Fe₆BSi₂ (P6̄2m) | HISS | V/N: 11.0 Å^3/atom
S (Cmcm), at 2 GPa | HSE06+D3 | V/N: 22.1 Å^3/atom; vs experimental value: S (Fddd) at ambient pressure: volume 26.15 Å³/atom (293 K, diffraction)
Ga₂AlInP₄ (Pmm2) | r2SCAN | V/N: 21.6 Å^3/atom
HgRb₂GeSe₄ (I4̄) | LDA | V/N: 30.0 Å^3/atom
Mn₂Ta (I4/mmm) | HSE12+SOC | V/N: 13.3 Å^3/atom; vs experimental value: Mn2Ta (P63/mmc): volume 13.26 Å³/atom (diffraction)
TaInTlKSe₄ (I222) | LDA | V/N: 28.6 Å^3/atom
Sn₂Ge₃Se₂Te₂S (Cm) | PBEsol | V/N: 25.2 Å^3/atom
Pb₄SSe₂Te (P2/m), biaxially strained by -0.8% in the (001) plane | GFN1-xTB (tight binding) | V/N: 26.2 Å^3/atom
Hf₂TaS₂Se₄ (P3m1) | r2SCAN+rVV10 | V/N: 23.2 Å^3/atom
Hf2ZrSnSe8 (C2/m) | r2SCAN+rVV10 | V/N: 25.8 Å^3/atom
AgKF₆ (R3̄m), at a pressure of 1.5 GPa | PET-MAD-S 1.6+D3(BJ) (machine-learned potential) | V/N: 13.7 Å^3/atom
SnMgPb₂Te₄ (R3m), biaxially strained by +1% in the (112̄0) plane | PBEsol | V/N: 31.4 Å^3/atom
Ac4N2O2BrCl (Cm) | MACE-MPA-0 (machine-learned potential) | V/N: 24.4 Å^3/atom
Sn₃Pb₃S₄Se₂ (P3m1) | r2SCAN | V/N: 26.7 Å^3/atom
TaSrN₂ (R3̄m) | r2SCAN | V/N: 13.2 Å^3/atom
Pt2Mo-type VNi2 (Immm), +2% uniaxial strain along [001] | HSE06 | V/N: 11.1 Å^3/atom; vs experimental value: unstrained VNi2 (Immm): volume 11.57 Å³/atom (diffraction)
Co₃SrO₄ (P4/mmm) | r2SCAN (remark: doubtful) | V/N: 13.5 Å^3/atom
ZnLuNO (P4/mmm) | r2SCAN+rVV10 | V/N: 11.8 Å^3/atom
SnLaAg (P6₃/mmc) | r2SCAN+SOC | V/N: 27.2 Å^3/atom
Sn₃Te₂I₂ (C2/m) | r2SCAN | V/N: 38.3 Å^3/atom
MgCN₂ (R3̄m) | SCAN+rVV10 | V/N: 10.6 Å^3/atom
V4CN3 (Cmm2) | r2SCAN | V/N: 8.6 Å^3/atom
Sr₆Te₄SSe (C2/m) | r2SCAN | V/N: 34.8 Å^3/atom
AuAg₃TeSe (R3) | r2SCAN | V/N: 24.0 Å^3/atom